{"compound": "cesium niobate", "space_group": "R3m", "method": "DSH", "calculated band gap [eV]": 5.81}
{"compound": "Li2InAlSe4", "space_group": "I-4", "method": "r²SCAN", "hole mass (harmonic mean over directions) [m_e]": 0.659, "highest zone-centre vibration of the computed cell [cm⁻¹]": 361.9}
{"compound": "Ca2V2O7", "space_group": "C2/m", "method": "r²SCAN-L", "remark": "doubtful", "hole mass (harmonic mean over directions) [m_e]": 3.984}
{"compound": "Zn4SiGe3N8", "space_group": "P1", "method": "r²SCAN", "mean electronic relative permittivity": 5.298, "long-wavelength refractive index (mean over directions)": 2.302}
{"compound": "AlAuLa", "space_group": "Imm2", "system": "at the lattice parameters of LaZnAl", "method": "HSE06", "calculated band gap [eV]": 0.00}
{"compound": "CaBr2", "space_group": "Fm-3m", "method": "PBEsol", "lowest optical phonon at the zone centre (negative if imaginary) [cm⁻¹]": 120.8}
{"compound": "NaSbSe2", "space_group": "R-3m", "system": "under biaxial strain of +1.5% in the (11-20) plane", "method": "r²SCAN", "energy relative to the unstrained cell [meV/atom]": 2.845, "mean in-plane stress, positive in tension [GPa]": 1.147}
{"compound": "indium vanadate", "space_group": "I41/a", "method": "PBEsol", "remark": "without LO-TO splitting", "highest zone-center phonon frequency [cm-1]": 814, "lab value": "InVO4 (Cmcm): highest zone-centre phonon 918 cm⁻¹ (Raman)"}
{"compound": "AlYSn2", "space_group": "I4/mmm", "method": "HSE06", "volume [Å³/atom]": 23.5}
{"compound": "PbPtAsO6", "space_group": "P312", "method": "HSE03", "remark": "without LO-TO splitting", "highest zone-center phonon frequency [cm-1]": 666}
{"compound": "tetragonal H4NI", "method": "LDA", "calculated band gap [eV]": 3.77}
{"compound": "InNH2", "space_group": "P3m1", "method": "LDA", "volume [Å³/atom]": 12.1}